Q: What does r2SCAN+rVV10 give for Cu2MgGeSe4 (space group I-42m, tetragonal)?
A: The mean atomic volume is 22 Å³/atom.

Q: What does r2SCAN+rVV10 give for Ni3Te2 (space group P2_1/m, monoclinic)?
A: The mean atomic volume is 17 Å³/atom.
Measurements on it find a volume of 17.41 Å³/atom (diffraction).

Task: estimate the r2SCAN+rVV10 result for Y3S4 (space group C2/m, monoclinic).
Answer: mean atomic volume 24 Å³/atom

Task: estimate the r²SCAN result for HgCd2O3 (space group C2/m, monoclinic).
Answer: mean atomic volume 15 Å³/atom

Q: What does HSE give for La2O2Te (lanthanum oxytelluride) (space group I4/mmm, tetragonal)?
A: The mean atomic volume is 22 Å³/atom.
Experimentally, it has a volume of 22.26 Å³/atom (diffraction).

Q: What does r²SCAN give for Na6SrBr8 (space group Fm-3m, cubic)?
A: The mean atomic volume is 29 Å³/atom.

Q: What does r²SCAN give for PtAg2 (space group Immm, orthorhombic)?
A: The mean atomic volume is 16 Å³/atom.

Q: What does r2SCAN+U give for Na4ZnO3 (space group Cc, monoclinic)?
A: The mean atomic volume is 15 Å³/atom.